| Formula | Symmetry | System | lab value | Theory | Remark | Volume [Å³ per atom] |
|---|---|---|---|---|---|---|
| orthorhombic Cl2Cu | Pnnm, no. 58 | (010) in-plane biaxial strain of -3% | unstrained Cl2Cu (C2/m): volume 21.92 Å³/atom (diffraction) | rev-vdW-DF2 | - | 21.9 |
| monoclinic Al3B3N8Sc2 | Pm, no. 6 | under an applied pressure of 2 GPa | - | r2SCAN meta-GGA | - | 9.4 |
| hexagonal CdTe | P6422, no. 181 | - | CdTe (F-43m): volume 34.01 Å³/atom (diffraction) | Stillinger-Weber (force field) | - | 32.5 |
| orthorhombic CoFe7 | Immm, no. 71 | (001) in-plane biaxial strain of +0.5% | - | MACE-MPA-0 (machine-learned potential) | - | 11.9 |
| PbSnSeTe | P4/mmm | +3.6% biaxial strain in the (001) plane | - | r2SCAN meta-GGA | - | 33.2 |
| tetragonal HfSSi | P4/nmm, no. 129 | (001) in-plane biaxial strain of -1% | unstrained HfSSi (P4/nmm): volume 16.52 Å³/atom (diffraction) | DFT (PBEsol) | - | 16.0 |
| hcp Cu | P63/mmc, no. 194 | (11-20) in-plane biaxial strain of +3% | unstrained Cu (Fm-3m): volume 11.58 Å³/atom (diffraction) | GFN1-xTB (tight binding) | - | 14.5 |
| tetragonal MoNW | I41md, no. 109 | uniaxial strain ε = -2% along [110] | - | DFT (PBE) | - | 12.1 |
| rhombohedral NbPS2Sc | R3m, no. 160 | - | - | PBE+D3(BJ) | - | 18.6 |
| orthorhombic AuPdSn8 | C222, no. 21 | (001) in-plane biaxial strain of -2.25% | - | DFT (PBEsol) | - | 23.4 |
| Ba3TiO5 | I4/mcm | - | - | PET-OMAD-S (machine-learned potential) | - | 17.2 |
| rock-salt CTa | - | uniaxial strain ε = +0.75% along [111] | unstrained CTa (Fm-3m): volume 11.04 Å³/atom (diffraction) | PET-OMAD-S (machine-learned potential) | - | 11.0 |
| trigonal Al2Cu | P-3m1, no. 164 | (0001) in-plane biaxial strain of +2% | unstrained Al2Cu (I4/mcm): volume 14.96 Å³/atom (diffraction) | DFT-LDA | - | 14.3 |
| ScFeO3 | R3c | - | - | DFT (PBEsol) | - | 9.8 |
| rhombohedral BiFeO3 | R3c | +3% uniaxial strain along [0001] | unstrained BiFeO3 (R3c): volume 12.40 Å³/atom (10 K, diffraction) | DFT (PBEsol) | not the ground state; doubtful | 11.7 |
| rhombohedral As2CdSn2 | R-3m, no. 166 | - | - | DFT (PBEsol) | - | 24.0 |
| cubic K3LiO2 | Pn-3m, no. 224 | - | - | r2SCAN meta-GGA | - | 19.2 |
| rhombohedral AlGaSb2 | R3m, no. 160 | (0001) in-plane biaxial strain of -2.4% | - | PET-OMAD-S (machine-learned potential) | - | 27.8 |
| baddeleyite-type TiO2 | P21/c | at 16 GPa | TiO2 (P21/c) at ambient pressure: volume 8.68 Å³/atom (diffraction) | DFT (PBEsol) | - | 8.8 |
| orthorhombic Al5Cu2IrRu | Pmm2, no. 25 | - | - | PET-OMat-S (machine-learned potential) | - | 16.6 |
| tetragonal NaO2STa | P4/mmm, no. 123 | (110) in-plane biaxial strain of -2% | - | MACE-MPA-0+D3(BJ) (machine-learned potential) | - | 15.1 |
| monoclinic As3In7Sb4 | Cm, no. 8 | - | - | PET-OMAD-S (machine-learned potential) | - | 31.7 |
| tetragonal AlInN4Sc2 | P-4m2, no. 115 | - | - | r2SCAN meta-GGA | - | 13.7 |
| monoclinic HfO7TiY2 | Cm, no. 8 | (010) in-plane biaxial strain of -3% | - | SevenNet-l3i5+D3(BJ) (machine-learned potential) | - | 15.3 |
| CsCl-type AuCs | Pm-3m, no. 221 | uniaxial strain ε = +2.4% along [001] | unstrained AuCs (Pm-3m): volume 38.71 Å³/atom (diffraction) | DFT-LDA | - | 33.6 |
| orthorhombic MnMo | Cmmm, no. 65 | - | - | DFT (PBEsol) | - | 13.2 |
| rhombohedral AlGaO3 | R3c, no. 161 | uniaxial strain ε = +0.5% along [1-100] | - | MACE-MPA-0 (machine-learned potential) | - | 9.3 |
| tetragonal BrHgI | P-4m2, no. 115 | - | - | PBE+D3(BJ) | - | 36.6 |
| rhombohedral In2Sc2Te3 | R-3m, no. 166 | - | - | PBE+D3(BJ) | - | 29.5 |
| rock-salt KCl | Fm-3m | - | volume 30.94 Å³/atom (diffraction) | PET-OMat-S (machine-learned potential) | - | 32.5 |
| tetragonal MoO6W | P4cc, no. 103 | (001) in-plane biaxial strain of +1% | - | SevenNet-0 (machine-learned potential) | doubtful | 14.6 |
| tetragonal Cs2F2H2Mg | I4/mmm, no. 139 | uniaxial strain ε = -1.5% along [001] | - | DFT (PBEsol) | - | 18.3 |